Calculated properties

TiMoGe2Si2 [F222], (110) surface, 6.3 Å film
functional: DFT-PBE
surface energy: 1.87 J/m²

Zn2SiO4 phase II, neutral Si-site vacancy (VSi), 28-atom host supercell, chemical potentials taken from the elemental phases
functional: DFT (r2SCAN)
remark: doubtful
formation energy: 14.61 eV

ordered Sn0.25Si0.25Ge0.5 [#160]
functional: DFT-PBE
density of states within about 0.2 eV of the Fermi level: 0.040 states/eV per atom

BiSbSeTe2, substitutional I on the Te site (ITe) (site 2 of 4) in a sheet, on 1 of 8 sublattice sites
functional: DFT-PBE
lattice constant a: 4.369 Å
lattice constant b: 7.462 Å
height between the outermost atoms: 7.390 Å
mean distance from the doped site to its 6 nearest neighbours: 3.319 Å
change in area per atom: 2.851 %

PdSb2 (palladium antimonide) [#205], (001) slab, 6.5 Å thick film
functional: DFT-PBE
remark: doubtful: it includes the strain energy of another functional's geometry
surface energy: 0.61 J/m²

AgBiAsI [P3m1], (11-20) surface, 4.3 Å film
functional: DFT-PBE
surface energy: 0.19 J/m²

ordered TaAs0.5P0.5(010) slab [#44], 3.4 Å thick film
functional: DFT-PBE
ionization energy: 4.80 eV

Bi2Sb2Se3Te3 [#6], two-dimensional (2D) nanosheet, 2 layers thick
functional: PBEsol+D3
calculated band gap: 0.47 eV

B2 SrCd, substitutional Zr on the Sr site (ZrSr), 3.7% Zr doping
functional: DFT-PBE
density of states within about 0.4 eV of the Fermi level: 0.758 states/eV per atom

Y2TaNbO8 (yttrium tantalum niobium oxide) [#5], substitutional Hf on the Y site (HfY) (site 2 of 2), on 1 of 4 sublattice sites
functional: DFT (LDA)
net spin moment of the cell: 1 μB
largest spin moment on one atom: 0.583 μB

Sc2SeTe2 [#160], two-dimensional (2D) nanosheet, thickness 1 layer
functional: PBE+D3(BJ)
remark: doubtful
electron affinity: 4.65 eV

CdCl2 (cadmium chloride), two-dimensional (2D) nanosheet
functional: PBEsol+D3
ionization energy: 8.02 eV

cubic BAs [#216]
functional: HSE06@PBE
calculated widest gap near the Fermi level: 1.850 eV
calculated gap between filled and empty levels: 1.850 eV
measured: band gap 1.82 eV (zincblende)

LuSi2NbO8 [#119]
functional: DFT-PBE
remark: doubtful
electron effective mass: 2.27 electron masses

Nb5VN3 (niobium vanadium nitride) [#8]
functional: PET-OMat-S (machine-learned potential)
remark: without LO-TO splitting
highest zone-center phonon: 586 cm⁻¹

In2GaAlAs3P [#25]
functional: PET-OMat-S (machine-learned potential)
shear modulus (Hill average): 32.00 GPa
Young's modulus (Hill average): 80.98 GPa
energy of mixing from In2GaAlAs4 and In2GaAlP4 in the Pmm2 structure: 9.300 meV/atom
Poisson's ratio (Hill average): 0.265
Vickers hardness (empirical estimate): 4.832 GPa
longitudinal speed of sound in a polycrystal: 4.618 km/s

SiO2 [#181]
functional: MACE-MPA-0 (machine-learned potential)
volume: 14.0 Å³ per atom
measured: volume 13.23 Å³/atom (diffraction)

nevskite (BiSe), substitutional Pb on the Bi site (PbBi) (site 3 of 3), 5.56% Pb doping
functional: DFT (LDA)
remark: doubtful
net spin moment of the cell: 0.004 μB
largest spin moment on one atom: 0.001 μB

Sr4CuCoN4 [C2/m], (100) surface, 12.4 Å film
functional: DFT-PBEsol
ionization energy: 2.03 eV

Al7P3Sb3As [#1]
functional: DFT-PBE
hole mass (harmonic mean over directions): 0.304 m_e
energy of mixing from Al7P3As4 and Al7P3Sb4 in the C2 structure: 4.834 meV/atom

TaWN2 (tantalum tungsten nitride) [#187], (11-20) slab, 7.3 Å thick film
functional: DFT-PBE
density of states within about 0.2 eV of the Fermi level: 0.451 states/eV per atom

Si4GeC3 [P-43m]
functional: WC
remark: doubtful
density of states within about 0.4 eV of the Fermi level: 0.117 states/eV per atom

CoNiC2O6 [#148], substitutional Al on the Ni site (AlNi), on 1 of 4 sublattice sites
functional: DFT-PBE
largest spin moment on one atom: 2.423 μB

intermetallic FeNi(11-20) slab [#187], 6.3 Å thick film
functional: DFT-PBE
surface energy: 2.18 J/m²